Within DFT (PBEsol), TlInCd2F4Cl2 in I4mm, #107 (under 1 GPa) is found to have a mean atomic volume of 20 Å^3/atom. ScRhAu4 in C2/m, #12 was studied in DFT-LDA, where its mean atomic volume equals 16 Å^3/atom. Pt3STe3Se2 in R3, #146 was studied in rVV10, where its mean atomic volume equals 23 Å^3/atom. Within HSE06 hybrid DFT, LaTaO4 in C2/c is found to have a mean atomic volume of 14 Å^3/atom. When LaTaO4 (Cmc21) is measured, the volume is 13.61 Å³/atom (diffraction). ordered PbS0.5Se0.5 in R-3m, #166 was studied in PET-OMAD-S (machine-learned potential), where its mean atomic volume equals 27 Å^3/atom. Within PET-MAD-S 1.6 (machine-learned potential), ZnAlSbSe in R3m, #160 is found to have a mean atomic volume of 26 Å^3/atom. Within r2SCAN meta-GGA, Li2CdSiSe2STe in Cm, #8 ((001) biaxial strain, ε = +2.4%) is found to have a mean atomic volume of 25 Å^3/atom. Within rVV10, MoCl6 in P-31m, #162 (under 1 GPa) is found to have a mean atomic volume of 23 Å^3/atom. NaSbTe2 in R-3m, #166 was studied in PET-OMat-S (machine-learned potential), where its mean atomic volume equals 32 Å^3/atom. Ga2SbSe4 in I4/m, #87 was studied in r2SCAN meta-GGA, where its mean atomic volume equals 27 Å^3/atom. Ti2MoPd in Fm-3m was studied in PET-OMAD-S (machine-learned potential), where its mean atomic volume equals 15 Å^3/atom. BaNiZnAl2 in I4mm, #107 was studied in HISS, where its mean atomic volume equals 22 Å^3/atom. Within r2SCAN meta-GGA, Au3NbSe4 in P-43m is found to have a mean atomic volume of 28 Å^3/atom. rock-salt hafnium mononitride in Fm-3m, #225 (-1.2% strain applied along the [111] axis) was studied in HSE06 hybrid DFT, where its mean atomic volume equals 12 Å^3/atom. When unstrained HfN (Fm-3m) is measured, the volume is 11.53 Å³/atom (diffraction). Ba2PdGe in Amm2, #38 was studied in r2SCAN meta-GGA, where its mean atomic volume equals 32 Å^3/atom. Within PET-OMAD-S (machine-learned potential), Rh3In in I4/mmm, #139 is found to have a mean atomic volume of 15 Å^3/atom.